## 4H-SiC, interstitial Ti diffusion, 2+ charge state, unpaired electrons: 2
r²SCAN results
migration barrier (within the (0 0 1) plane): 3.00 eV
upper bound on the migration barrier (in all three dimensions): 3.82 eV

## inverse spinel SnMg2O4 in #74, substitutional Al on the Sn site (AlSn), defect formation energy minimized over growth conditions
r2SCAN with HSE06 band edges results
remark: further charges may be stable
formation energy with Fermi level at valence band top (charge 0): 1.50 eV
formation energy with Fermi level at valence band top (charge -1): 3.51 eV

## EuF2 in Fm-3m
r²SCAN results
volume: 16.3 Å³ per atom
lab value: volume 16.23 Å³/atom (diffraction)

## (0 0 1) orthorhombic InCa2LiGe2 surface in #62, terminated by LiCaGe over In, from the bulk band edges
r²SCAN results
ionization energy: 2.91 eV

## rhombohedral TeSe2 in #166, substitutional N on the Se site (NSe)
r2SCAN+rVV10 with HSE06 band edges results
transition level above valence band (+3/-1): 0.12 eV
transition level below conduction band (+3/-1): 0.29 eV

## (1 0 0) orthorhombic Pd6ZrMg5 surface in #71, terminated by Pd6ZrMg5 over Pd6ZrMg5
r²SCAN results
surface energy: 1.22 J/m²

## tetragonal AlGa2Zn9 in #123, paired Al-on-Zn and Zn-on-Al antisites, charge: 0
r²SCAN results
energy to exchange two nearby atoms: -0.04 eV

## rhombohedral AlGaSb2 in #160, substitutional O on the Sb site (OSb), at (0, 0, 0.12), Wyckoff 3a
HSE results
transition level above valence band (+1/-1): 0.66 eV
transition level below conduction band (+1/-1): 0.39 eV